[r2SCAN, of the electrons alone, at long wavelengths] AuRb2P in #63: birefringence Δn = 0.649, refractive index = 2.438
[r2SCAN with spin-orbit coupling] IrLa2As in #141: E_inv (r2SCAN, negative for inverted bands) = 0.68 eV
[r2SCAN+D4] CuCdSeI in P-3m1: E_f = -0.38 eV atom⁻¹
[r2SCAN+rVV10] PdK3As in #63: largest atomic magnetic moment = 0.03 μ_B, saturation magnetization = 0.03 T, Fermi-level spin polarization magnitude = 17 %
[r²SCAN] GaAuLi2 in #216: magnetic moment per atom = 0.00 μ_B/atom
[r²SCAN] Na2LiPdH6 in Fm-3m: magnetic moment per atom = 0.00 μ_B/atom
[PBEsol] PbAs in #225: magnetic moment per atom = 0.00 μ_B/atom
[r2SCAN+rVV10] RbGeCl3 (rubidium germanium chloride) in #161: calculated bandgap energy = 3.35 eV [observed: RbGeCl3 (P21/m): optical gap = 3.9 eV (powder, UV-visible absorption edge)]
[r²SCAN] ScHfN2 in I41/amd: spectral width of the transparent region above the lowest plasmon frequency = 0.45 eV, photon-energy span of the hyperbolic band = 0.00 eV, chroma √(a*² + b*²) = 98, CIELAB L* = 90, a* (redness/greenness) = -10, yellowness (b*) = 97
[PBE] AuAgSr2Ge2 in #187: largest atomic magnetic moment = 0.07 μ_B, saturation magnetization = 0.04 T, Fermi-level spin polarization magnitude = 40 %, lowest energy among non-FM spin configurations, referenced to FM = 14 meV per magnetic atom
[r²SCAN] BiAlTeO6 in P-31c, temperature: 300, carriers: holes, doping: 19: clamped-ion permittivity ε_∞ used for AMSET transport calculations = 4.4, low-frequency dielectric constant used as input to AMSET = 22.6, effective polar-optical-phonon (POP) energy = 48 meV, P-wave modulus (AMSET input) = 259 GPa
[r2SCAN, for the best-conducting or the mean polarisation] MoW2NbS8 in #25: interband onset energy (interband ε₂ = 1, best-conducting or average polarisation) = 0.49 eV, lowest plasmon energy (best-conducting or mean polarization) = 9.18 eV